We ran PBEsol on α-GaN (-0.75% biaxial strain parallel to (0001)) and found that its volume is 11.2 Å³/atom. In the lab, unstrained GaN (P63mc) shows a volume of 11.52 Å³/atom (diffraction).

When InF₃ (space group No. 221) is calculated with PET-MAD-S 1.6 (machine-learned potential), the total energy with respect to the R-3c structure is 26.42 meV/atom.

We ran GFN1-xTB (tight binding) on ordered Ge₀.₁₂₅Si₀.₈₇₅ (space group No. 121) and found that its Debye temperature derived from elastic moduli is 498.5 K.

We ran PBE on ordered Ge₁.₅Si₁.₅N₄ (space group No. 9) and found that its calculated minimum vertical band gap is 3.322 eV.

We ran revPBE on Ga₃N₂As (space group No. 119) and found that its D(E) averaged from about 0.2 eV below to about 0.2 eV above EF is 0.097 states/eV per atom.

We ran LDA on Si₄C₃Ge (space group No. 38) (remark: doubtful: it includes the strain energy of another functional's geometry) and found that its heat of formation is 0.18 eV/atom.

We ran PBE+D3(BJ) on TiSn₂S₃Se₃ (space group No. 156) (-2.25% biaxial strain parallel to (0001)) and found that its a-axis lattice constant is 3.578 Å, its lattice constant c is 17.86 Å, its ρ is 5.187 g/cm3, its mean NN distance is 2.558 Å, its shortest Sn nearest-neighbour distance is 2.562 Å and its maximum first-shell bond length around tin is 2.660 Å.

We ran PBE on SrHfCO (space group No. 160) (-0.8% biaxial strain parallel to (0001)) and found that its lattice strain Δd/d0 of the (0001) planes is 0.363 %.

We ran MACE-MPA-0 (machine-learned potential) on La₃Si₂N₃O₄ (space group No. 71) (+2.25% biaxial strain parallel to (001)) and found that its volume is 12.3 Å³/atom.

We ran r²SCAN on MgZnSn4O10 (space group Amm2) (-2% biaxial strain in the (001) plane) and found that its maximum first-shell bond length around zinc is 2.290 Å and its lattice strain Δd/d0 of the (001) planes is 1.565 %.

We ran PBE+D3(BJ) on SnGe2SiO8 (space group Pmmm) (remark: doubtful: it includes the strain energy of another functional's geometry) and found that its heat of formation is -1.81 eV/atom.

We ran LDA on NaTl-type LiCd (space group Fd-3m) and found that its lowest optical phonon frequency at Γ (imaginary shown as negative) is 132.0 1/cm.

We ran PET-MAD-S 1.6 (machine-learned potential) on ordered Sn₀.₂Si₀.₈C (space group No. 82) and found that its elastic stiffness constant C44 is 207.8 GPa, its Poisson's ratio from the Hill-averaged bulk and shear moduli is 0.178, its theoretical Vickers hardness (Hv, empirical model) is 24.00 GPa, its longitudinal wave speed cL in a polycrystal is 9.764 km/s, its transverse wave speed cT in a polycrystalline solid is 6.112 km/s and its Debye temperature derived from elastic moduli is 891.5 K.

We ran PBE on Fe3CoB4 (space group Pm) (+3% uniaxial strain along [010]) and found that its magnetic moment is 0.41 μB/atom.

When ordered Mg₀.₃₇₅Zn₀.₆₂₅O (space group No. 6) (Pm atomic arrangement with 54% mixed pairs) is calculated with rigid-ion Morse (force field), the relative energy vs. the Pm ordering with 42% heteroatomic pairs is -0.270 meV/atom.

We ran PBEsol on NiCoRuAl₃ (space group No. 99) and found that its heat of formation is -0.66 eV/atom.